Simulation summary

* ErZnAsO [R-3m]: hybrid DFT (HSE06) total magnetic moment per atom 0.75 μB/atom
* Ba$_2$IrCu [R3m]: r2SCAN+SOC formation energy -0.17 eV/atom
* ordered MgSe$_{0.5}$Te$_{0.5}$ [P3m1], under 1.5 GPa pressure: DFT (PBEsol) volume per atom 28.6 Å³/atom
* KTaAs$_2$ [I$\bar{4}$2d], (001) in-plane biaxial strain of +1.6%, no out-of-plane cell relaxation: r2SCAN+SOC elastic strain energy 3.277 meV per atom, average in-plane normal stress (+ tensile, − compressive) 0.928 GPa
* L12 NiPt$_3$: hybrid DFT (HSE06) (remark: doubtful: the run may have ended in a false, metastable or unconverged electronic or spin state; without LO-TO splitting) ω$_{max}$(Γ) 201 1/cm
* Ta$_5$Ru [Cmmm]: DFT (PBEsol) lowest zone-center optical phonon frequency (negative if imaginary) 104.3 1/cm, electron-phonon coupling constant λ 0.429, electron MFP at 300 K 7.116 nm
* Pd5Ge7 [I4mm]: hybrid DFT (HSE06) volume per atom 17.3 Å³/atom
* ordered GaP$_{0.75}$Sb$_{0.25}$ [P3m1]: PBE0-1/3 calculated band gap 1.45 eV
* Fe5Al4Si [P4/mmm], +1.5% biaxial strain in the (110) plane: DFT (PBEsol) (remark: without LO-TO splitting) ω$_{max}$(Γ) 361 1/cm
* K$_3$EuBi$_2$S$_6$ [C2/m]: DFT (PBEsol) bulk modulus K 41 GPa
* In4GaAs5 [I-4], on the lattice of In4GaP5: PBEsol0+SOC calculated band gap 1.72 eV; vs observed: In0.8Ga0.2As (alloy, zinc blende, F-43m): band gap 0.51 eV (film, 300 K, photoluminescence)
* KNaCdTe2 [I-4m2]: DFT (r2SCAN) volume per atom 34.0 Å³/atom
* In$_6$Al$_2$O [Fm$\bar{3}$m], using the Sc$_6$Al$_2$O cell parameters: HSE03 (remark: without LO-TO splitting) ω$_{max}$(Γ) 277 1/cm
* ordered GaTe$_{0.5}$Se$_{0.5}$ [P$\bar{6}$m2], [11$\bar{2}$0] axis strained uniaxially by -2.4%: DD-r2SCANH+SOC calculated direct band gap 1.250 eV; vs observed: GaTe0.5Se0.5 (alloy, monoclinic, C2/m): band gap 1.8 eV (nanostructure, photoluminescence)
* PdCu2Al [F-43m]: DFT (r2SCAN) formation energy -0.39 eV/atom
* TiPt3S3Se5 [Pm]: r2SCAN+D3(BJ) ⟨d⟩ from the Ti site to its 6 NNs 2.521 angstrom
* VCr [Pm$\bar{3}$m], using the VMo cell parameters: DFT (LDA) DOS within ~0.2 eV of E$_F$ 1.173 states/eV per atom, ⟨v$_F$⟩ 3.974 10⁵ m/s, largest single-site spin moment (m$_{max}$) 0.000 μ_B
* Cd$_5$SSe$_3$Te [R3m], [11$\bar{2}$0] axis strained uniaxially by -2.4%: DFT (r2SCAN) lattice parameter along the a axis 4.370 angstrom, lattice parameter c 53.75 angstrom, density 5.472 g/cm^3, average distance from each atom to its closest neighbor 2.636 angstrom, shortest S–neighbor distance in the first coordination shell 2.533 angstrom, distance from sulfur to the furthest atom in its first coordination sphere 2.613 angstrom
* TlTeO$_3$F [P2$_1$/m]: r2SCAN+D3(BJ) electron effective mass m* 0.65 m0
* ordered Ta$_{0.5}$Nb$_{2.5}$Ir [I4/mmm]: hybrid DFT (HSE06) calculated band gap 0.00 eV
* rock salt CaO [Fm$\bar{3}$m], under 4 GPa pressure: MACE-MPA-0+D3(BJ) (machine-learned potential) volume per atom 13.3 Å³/atom; vs observed: CaO (Fm-3m) at ambient pressure: volume 13.92 Å³/atom (298 K, diffraction)
* Hf$_2$PbSiO$_8$ [Cmm2]: PET-OMat-S (machine-learned potential) Voigt–Reuss–Hill shear modulus 93.33 GPa, E$_{Hill}$ 241.2 GPa, Poisson's ratio (Voigt–Reuss–Hill average) 0.292, aggregate compressional wave velocity V$_P$ 6.153 km/s, S-wave velocity of the polycrystalline material 3.334 km/s, Θ$_D$ (elastic) 485.6 K
* In5P2As2Sb [Cm], +1.6% uniaxial strain along [100]: PET-OMAD-S (machine-learned potential) elastic strain energy 1.900 meV per atom, uniaxial stress σ (positive in tension) 1.321 GPa
* Lu2RuNi3 [R-3m], -3.6% biaxial strain in the (10-10) plane: DFT (PBEsol) (remark: without LO-TO splitting) ω$_{max}$(Γ) 331 1/cm